DFT results

[PBEsol] Fe2Pd8Sb (C2/m): calculated bandgap = 0.00 eV
[r2SCAN] orthorhombic AgBi₃O₄Br₂ (Amm2), (110) face, thickness t = 5.9 Å: calculated bandgap = 2.30 eV
[r2SCAN] BaCu₂Al, (112̄0)-oriented slab, around 13 Å in thickness, indices relative to the ordered structure's axes, outermost Ba exchanged for La: calculated bandgap = 0.00 eV
[HISS] tetragonal FeAlGe (P4/nmm), (001) face, thickness t = 16.4 Å: calculated bandgap = 0.00 eV
[SG4] hexagonal CoNiAs (P6̄2m), (101̄0) face, thickness t = 5.2 Å: calculated bandgap = 0.00 eV
[HSE06] RuRh₈, (100)-oriented slab, ~8 Å thick ({110} of the parent cubic lattice): calculated bandgap = 0.00 eV
[HSE12s] TaCoNiSi3 (R3m), (11-20) surface, 3.9 Å film: calculated bandgap = 0.00 eV
[HSE06] cubic W₃Ir (Pm3̄n): calculated bandgap = 0.00 eV [experimental value: W3Ir (phase not stated): band gap = 0 eV (a metal, no gap)]
[PBEsol] monoclinic tungsten diphosphide, (010) face, thickness t = 6.3 Å: calculated bandgap = 0.00 eV [experimental value: bulk WP2 (Cmc21): band gap = 0 eV (a metal, no gap)]
[HSE06] monoclinic CuAgZnZrSe₄ (C2): calculated bandgap = 1.82 eV
[HSE06] rhombohedral ordered Cd₀.₂₅Zn₀.₇₅S (R3m), (112̄0) face, thickness t = 7.7 Å: calculated bandgap = 3.32 eV [experimental value: Cd0.25Zn0.75S (alloy, P63mc): band gap = 3.2 eV (film, optical absorption)]
[r2SCAN] InGaS2 (I4/mcm): calculated bandgap = 0.19 eV
[PBEsol+DMFT] tetragonal MgHf₂Ni₂ (P4/mbm): calculated bandgap = 0.00 eV
[r2SCAN] orthorhombic RuNi₅ (Pmmn), (010) face, thickness t = 3.7 Å: calculated bandgap = 0.00 eV
[HSE06] tetragonal MgPdAu₆ (I4/mmm): calculated bandgap = 0.00 eV
[r2SCAN] orthorhombic scandium(III) telluride (Fddd), (001) face, thickness t = 6.1 Å: calculated bandgap = 0.94 eV
[r2SCAN] tetragonal Ni₂AgSi (P4/mmm), (110) face, thickness t = 3.9 Å: calculated bandgap = 0.00 eV
[HSE06] Mg2Pd (I4/mcm), (100) surface, 12.6 Å film: calculated bandgap = 0.00 eV
[PBEsol] rhombohedral PdNiCu₂ (R3̄m), (101̄0) face, thickness t = 5.2 Å: calculated bandgap = 0.00 eV
[r²SCAN+D3(BJ)] CaY2O2 (I4/mmm), (100) surface, 5.8 Å film: calculated bandgap = 0.00 eV
[r2SCAN] cubic AgSnSb (F4̄3m), (110) face, thickness t = 11.9 Å: calculated bandgap = 0.00 eV
[HSE12s] orthorhombic SrAuP (Cmc2₁), (010) face, thickness t = 11.5 Å: calculated bandgap = 0.48 eV
[HISS] hexagonal La₃CSb (P6₃/mmc), (101̄0) face, thickness t = 18.1 Å: calculated bandgap = 0.00 eV
[HSE06] tetragonal MnIr₂Al₃ (P4/mmm): calculated bandgap = 0.00 eV
[HSE06] rhombohedral ordered Mg₀.₄Zn₀.₆S₀.₈Te₀.₂ (R3m): calculated bandgap = 1.14 eV
[HSE06+D3(BJ)] monoclinic HfNb₂Se₆ (C2/m): calculated bandgap = 0.00 eV
[HISS] tetragonal YCu₄P₂ (P4₂/mnm), (001) face, thickness t = 9.4 Å: calculated bandgap = 0.00 eV
[HSE06] MgSnSb2 (I-42d), (110) surface, 9.2 Å film: calculated bandgap = 0.93 eV
[LAK] orthorhombic BaSr₂TaN₃ (Amm2): calculated bandgap = 1.22 eV
[HSE06] Ta4Co5 (I4/mmm), (100) surface, 12.0 Å film: calculated bandgap = 0.00 eV
[HSE06] PdAu8, (110) film, about 12 Å thick ({100} on the underlying cubic axes): calculated bandgap = 0.00 eV
[HSE06] tetragonal Sc₃Zr (P4/mmm), (110) face, thickness t = 9.0 Å: calculated bandgap = 0.00 eV